Computed values

Ga4PAsSb2 (P3m1)
functional: PBE
volume: 26 Å³ per atom

L12 YPd₃ (Pm-3m)
functional: r2SCAN+rVV10
volume: 17 Å³ per atom
lab value: volume 16.89 Å³/atom (diffraction)

ordered Mg₀.₅Zn₀.₅O (C2/m), (001) in-plane biaxial strain of +3%
functional: PET-MAD-S 1.6 (machine-learned potential)
volume: 10 Å³ per atom

NiLiSe₂S₂ (P2/m)
functional: PBE
volume: 18 Å³ per atom